| compound | symmetry | system | theory | result | expt. |
|---|---|---|---|---|---|
| hexagonal InPS₂ | P6̄m2 | - | GGA-PBEsol | density 4.456 g/cm³; mean distance to the nearest neighbour 2.507 Å; lattice constant a 3.247 Å; lattice constant c 8.567 Å; mean distance from the P site to its 6 nearest neighbours 2.432 Å | - |
| monoclinic Al₂Sn₂O₇ | C2/m | - | r²SCAN | density 4.757 g/cm³; mean distance to the nearest neighbour 1.809 Å; lattice constant b 8.016 Å; lattice constant c 5.358 Å; β of the conventional cell 112.5 °; mean distance from the Sn site to its 7 nearest neighbours 2.349 Å | - |
| rhombohedral Ag₆SiWO₈ | R3 | - | GGA-PBE | density 6.440 g/cm³; mean distance to the nearest neighbour 1.904 Å; lattice constant a 9.335 Å; lattice constant c 10.12 Å; mean distance from the W site to its 4 nearest neighbours 1.809 Å | - |
| orthorhombic HfNbSi₂ | Pmc2₁ | - | GGA-PBE | density 8.332 g/cm³; mean distance to the nearest neighbour 2.544 Å; lattice constant a 3.765 Å; lattice constant b 5.151 Å; lattice constant c 6.731 Å; mean distance from the Hf site to its 7 nearest neighbours 2.714 Å | - |
| tetragonal NbZrTi₂O₈ | I4̄m2 | - | GGA-PBEsol | density 4.750 g/cm³; mean distance to the nearest neighbour 1.851 Å; lattice constant a 6.712 Å; lattice constant c 6.330 Å; mean distance from the Nb site to its 8 nearest neighbours 2.164 Å | - |
| hexagonal AuAgSn₂In₂ | P6̄m2 | - | GGA-PBE | density 8.865 g/cm³; mean distance to the nearest neighbour 3.031 Å; lattice constant a 5.056 Å; lattice constant c 6.530 Å; mean distance from the Sn site to its 14 nearest neighbours 3.333 Å | - |
| 3R-tantalum disulphide | - | starting from R3m structure 1 | PBE+D3(BJ) | density 7.247 g/cm³; mean distance to the nearest neighbour 2.466 Å; lattice constant a 3.300 Å; lattice constant c 17.86 Å; shortest distance from Ta to another atom 2.465 Å | a = 3.32, c = 17.94 Å (3-layer polytype, powder X-ray diffraction); TaS2 (phase not stated): density = 6.86 g/cm³ |
| tetragonal CuTlSe₂ | I4̄2d | - | GGA-PBE | density 6.615 g/cm³; mean distance to the nearest neighbour 2.518 Å; lattice constant a 5.963 Å; lattice constant c 12.03 Å; mean distance from the Tl site to its 4 nearest neighbours 2.764 Å | density = 7.11 g/cm³ (chalcopyrite, L.T.), a = 5.844, c = 11.65 Å (chalcopyrite, L.T., 298 K) |
| hexagonal ordered Ba₀.₅Sr₀.₅Au₅ | P6/mmm | uniaxial strain ∥ [0001]: -0.8% | GGA-PBEsol | density 14.48 g/cm³; mean transverse strain 0.324 % | - |
| HfZr2CN2 | P-3m1 | - | GGA-PBEsol | density 9.252 g/cm³; mean distance to the nearest neighbour 2.259 Å; lattice constant a 3.239 Å; lattice constant c 7.919 Å; mean distance from the Zr site to its 6 nearest neighbours 2.316 Å | - |
| cubic Y₃InC | Pm3̄m | -1.2% biaxial strain parallel to (110) | r²SCAN | density 5.596 g/cm³; mean distance to the nearest neighbour 2.640 Å; shortest distance from In to its first shell of neighbours 3.436 Å; longest distance from In to its first shell of neighbours 3.496 Å; strain normal to the (110) plane 0.518 % | - |
| orthorhombic CdGa₂As₂ | Cmmm | - | r2SCAN+D3(BJ) | density 6.583 g/cm³; mean distance to the nearest neighbour 2.626 Å; lattice constant a 3.822 Å; lattice constant b 19.67 Å; lattice constant c 2.695 Å; mean distance from the As site to its 8 nearest neighbours 2.951 Å | - |
| hcp elemental ruthenium | - | - | GGA-PBEsol | density 12.60 g/cm³; mean distance to the nearest neighbour 2.631 Å; lattice constant a 2.692 Å; lattice constant c 4.245 Å; mean distance from the Ru site to its 12 nearest neighbours 2.661 Å | density = 12.41 g/cm³ (hcp, 298 K), a = 2.71 Å (hcp) |
| hexagonal Ba₃SnTa₂O₉ | P6₃/mmc | - | r²SCAN | density 6.983 g/cm³; mean distance to the nearest neighbour 2.168 Å; lattice constant a 5.996 Å; lattice constant c 15.84 Å; mean distance from the Sn site to its 6 nearest neighbours 2.406 Å | - |
| monoclinic Cu₂SnHfO₄ | Cm | - | rev-vdW-DF2 | density 7.442 g/cm³; mean distance to the nearest neighbour 2.102 Å; lattice constant a 5.631 Å; lattice constant b 5.414 Å; lattice constant c 7.295 Å; β of the conventional cell 101.5 ° | - |
| trigonal Ge₁₁Sn | P3m1 | - | r²SCAN | density 5.322 g/cm³; mean distance to the nearest neighbour 2.470 Å; lattice constant a 4.070 Å; lattice constant c 19.96 Å; mean distance from the Sn site to its 4 nearest neighbours 2.583 Å | - |
| InSe | I4/mcm | - | GGA-PBEsol | density 6.113 g/cm³; mean distance to the nearest neighbour 2.803 Å; lattice constant a 7.916 Å; lattice constant c 6.721 Å; mean distance from the Se site to its 2 nearest neighbours 2.618 Å | InSe (phase not stated): density = 5560 kg/m³ |
| orthorhombic InGaB₂N₄ | Amm2 | - | GGA-PBEsol | density 5.917 g/cm³; mean distance to the nearest neighbour 1.724 Å; lattice constant a 2.868 Å; lattice constant b 5.780 Å; lattice constant c 8.875 Å; mean distance from the In site to its 4 nearest neighbours 2.056 Å | - |
| hexagonal PCl₃ (phosphorus(III) chloride) | P6₃ | - | r2SCAN+D3(BJ) | density 1.971 g/cm³; mean distance to the nearest neighbour 2.056 Å; lattice constant a 6.521 Å; mean distance from the Cl site to its first shell of neighbours 2.056 Å | - |
| purple gold (AuAl₂) | - | - | GGA-PBEsol | density 7.672 g/cm³; mean distance to the nearest neighbour 2.603 Å; lattice constant a 6.012 Å; mean distance from the Al site to its 4 nearest neighbours 2.603 Å | density = 7.71 g/cm³ (fcc, X-ray density from lattice constant), a = 5.988 Å (4.2 K) |
| orthorhombic HfW₂Ta₃N₆ | Pmm2 | - | GGA-PBE | density 15.10 g/cm³; mean distance to the nearest neighbour 2.197 Å; lattice constant a 3.054 Å; lattice constant b 4.336 Å; lattice constant c 9.743 Å; mean distance from the W site to its 6 nearest neighbours 2.221 Å | - |
| rhombohedral C₂Si₃ | R3m | - | GGA-PBE | density 3.042 g/cm³; mean distance to the nearest neighbour 1.938 Å; lattice constant a 3.149 Å; lattice constant c 41.29 Å; mean distance from the C site to its 4 nearest neighbours 1.913 Å | - |
| hexagonal LiHg | P6̄m2 | - | GGA-PBE | density 8.368 g/cm³; mean distance to the nearest neighbour 2.854 Å; lattice constant a 3.377 Å; lattice constant c 4.169 Å; mean distance from the Hg site to its 12 nearest neighbours 3.116 Å | - |
| defect chalcopyrite cadmium indium selenide | I4̄ | - | GGA-PBEsol | density 5.575 g/cm³; mean distance to the nearest neighbour 2.605 Å; lattice constant a 5.831 Å; lattice constant c 11.53 Å; mean distance from the Cd site to its 4 nearest neighbours 2.638 Å | density = 5.54 g/cm³ (β), a = 5.81, c = 11.62 Å (β) |
| orthorhombic PdCoGe₂ | Pmn2₁ | - | GGA-PBEsol | density 9.042 g/cm³; mean distance to the nearest neighbour 2.382 Å; lattice constant a 3.401 Å; lattice constant b 5.501 Å; lattice constant c 6.099 Å; mean distance from the Co site to its 10 nearest neighbours 2.625 Å | - |
| orthorhombic MgZn₂Te₃ | Imm2 | - | LDA | density 5.160 g/cm³; mean distance to the nearest neighbour 2.627 Å; lattice constant a 4.317 Å; lattice constant b 13.02 Å; lattice constant c 6.161 Å; mean distance from the Te site to its 4 nearest neighbours 2.658 Å | - |
| monoclinic Pb₂Ge₃C₅ | C2 | - | GGA-PBE | density 7.908 g/cm³; mean distance to the nearest neighbour 2.056 Å; lattice constant a 10.84 Å; lattice constant b 4.894 Å; lattice constant c 7.676 Å; β of the conventional cell 134.4 ° | - |
| zinc blende Si₀.₅Ge₀.₅ | - | - | LDA | density 3.993 g/cm³; mean distance to the nearest neighbour 2.387 Å; lattice constant a 5.513 Å; shortest distance from Si to another atom 2.387 Å | - |
| orthorhombic HfVSiGe | Pmm2 | - | GGA-PBE | density 8.543 g/cm³; mean distance to the nearest neighbour 2.581 Å; lattice constant a 3.674 Å; lattice constant b 7.519 Å; lattice constant c 4.646 Å; mean distance from the V site to its 12 nearest neighbours 2.795 Å | - |
| tetragonal Zr₄NbN₅ | I4/mmm | - | GGA-PBEsol | density 7.607 g/cm³; mean distance to the nearest neighbour 2.238 Å; lattice constant a 3.192 Å; mean distance from the Zr site to its 6 nearest neighbours 2.260 Å | - |
| B20 nickel monosilicide | P2₁3 | -1.6% biaxial strain parallel to (001) | GGA-PBE | density 6.302 g/cm³; mean distance to the nearest neighbour 2.361 Å; shortest distance from Ni to its first shell of neighbours 2.361 Å; longest distance from Ni to its first shell of neighbours 2.472 Å; strain normal to the (001) plane 2.398 % | unstrained NiSi (B31 (MnP type), Pnma): density = 5.86 g/cm³ |
| orthorhombic Ba₂PdH₆ | Cmce | - | GGA-PBEsol | density 5.166 g/cm³; mean distance to the nearest neighbour 2.084 Å; lattice constant a 14.61 Å; lattice constant b 5.836 Å; lattice constant c 5.837 Å; mean distance from the Pd site to its 4 nearest neighbours 1.676 Å | - |